Computed values

PdNO₂F₆ [Cmmm] (1.5 GPa) was studied in rVV10 (remark: without LO-TO splitting), where its maximum zone-center phonon frequency (no LO-TO splitting) equals 2312 1/cm.

Within WC, rock-salt PbTe [Fm-3m] is found to have a mean atomic volume of 33.9 A^3/atom. Measurements on it find a volume of 33.36 Å³/atom (120 K, diffraction).